AlGa$_2$InO$_6$ [Cm]
functional: MACE-MPA-0 (machine-learned potential)
K$_0$: 141 GPa

perovskite lanthanum lutetium oxide
functional: PET-OMat-S (machine-learned potential)
cell volume per atom: 14.7 A^3/atom

SnS (tin(II) sulfide) [Pnma], (010) surface, 6.0 Å film
functional: DFT (LDA)
remark: doubtful: it includes the strain energy of another functional's geometry
surface energy σ: 0.57 J/m^2

fcc cobalt metal (001), 15.6 Å film
functional: revPBE
magnetization M: 1.68 Bohr magnetons per atom

antiferrodistortive strontium titanium oxide
functional: PBE+U
cell volume per atom: 12.4 A^3/atom
lab value: volume 11.84 Å³/atom (diffraction)

Cs$_4$FP (100) [Pmn2$_1$], 8.5 Å film
functional: DFT-PBEsol
surface energy σ: 0.20 J/m^2

Sc3Li2NaN3Cl3 [Cm], (010) slab, slab thickness = 15.0 Å
functional: DFT-PBE
computed E$_g$^dir: 2.999 eV

NiPdSi2 [P21], (100) surface, 13.5 Å film
functional: DFT (r2SCAN)
surface energy σ: 0.81 J/m^2